We ran PET-OMat-S (machine-learned potential) on tetragonal strontium titanium trioxide and found that its atomic volume is 12.2 Å³/atom. As measured, it has a volume of 11.84 Å³/atom (diffraction).

When GeSi$_{2}$O$_{6}$ in C2, No. 5 (shear strain of +4.5% between the [010] and [100] directions) is calculated with PET-OMat-S (machine-learned potential), the wavenumber of the lowest-lying optical phonon at the Brillouin zone centre (negative if imaginary) is 121.0 cm^-1.

We ran PBE on In$_{2}$Ir in Fddd, No. 70 (-0.8% biaxial strain parallel to (010)) and found that its longest Ir–X distance (X = first-shell neighbor) is 2.912 Å and its relative change in the (010) interplanar spacing is 0.797 %.

We ran PBE+D4 on antifluorite Li2S in Fm-3m and found that its atomic volume is 14.9 Å³/atom. Experiment gives Li2S (Fm-3m) a volume of 15.62 Å³/atom (diffraction).

We ran LDA on a sheet of Mo3S4Se2 (-1% biaxial strain in its plane) and found that its avg. NN distance r$_{NN}$ is 2.397 Å, its height difference Δz between the highest and lowest atoms is 3.292 Å, its minimum first-shell distance around Se is 2.491 Å and its longest Se–X distance (X = first-shell neighbor) is 2.496 Å.

When In$_{2}$Sc$_{2}$YN$_{5}$ in R$\bar{3}$m, No. 166 (ordered, space group R$\bar{3}$m, 0% unlike pairs) is calculated with PBEsol, the lattice parameter along the a axis is 3.280 Å, the cell parameter along the c axis is 39.78 Å, the ρ$_{calc}$ is 6.431 g/cm^3 and the avg. NN distance r$_{NN}$ is 2.292 Å.

We ran GFN1-xTB (tight binding) on Ge$_{3}$Sn in C2/m, No. 12 and found that its atomic volume is 26.2 Å³/atom.

When MnCaSb$_{2}$ in P4/nmm, No. 129 is calculated with PBE, the atomic volume is 25.5 Å³/atom.

We ran WC on CoNiAl2 in P2/m (+0.75% biaxial strain in the (010) plane) and found that its net magnetic moment μ is 0.18 μ_B/atom.

When CrNbN$_{2}$ in P4/mmm, No. 123 is calculated with MACE-MPA-0 (machine-learned potential), the formation enthalpy is -0.65 eV/atom.

When VYO$_{3}$ in Imma, No. 74 ([010] axis strained by +2%, remaining dimensions unchanged) is calculated with PBEsol, the avg. NN distance r$_{NN}$ is 2.030 Å, the minimum first-shell distance around O is 1.965 Å and the longest O–X distance (X = first-shell neighbor) is 2.205 Å.

We ran LDA on NbTaGe$_{2}$ in R$\bar{3}$m, No. 166 and found that its formation enthalpy is -0.05 eV/atom.

We ran HSE06@PBE on tetragonal silver gallium disulfide and found that its calculated VBM–CBM gap is 2.13 eV. Measurements on AgGaS2 (I-42d) find a band gap of 2.7 eV (chalcopyrite, 298 K).

When Mn6AlSnC2 in P4/mmm is calculated with rSCAN, the net magnetic moment μ is 1.58 μ_B/atom.

When NiTiGeSi in Pm, No. 6 (uniaxially strained by +2% along [100]) is calculated with PBEsol, the atomic volume is 14.0 Å³/atom.

When coesite (silicon(IV) oxide) (+2.25% biaxial (001) strain at constant perpendicular cell length) is calculated with r²SCAN, the avg. NN distance r$_{NN}$ is 1.623 Å, the minimum first-shell distance around Si is 1.619 Å and the longest Si–X distance (X = first-shell neighbor) is 1.632 Å.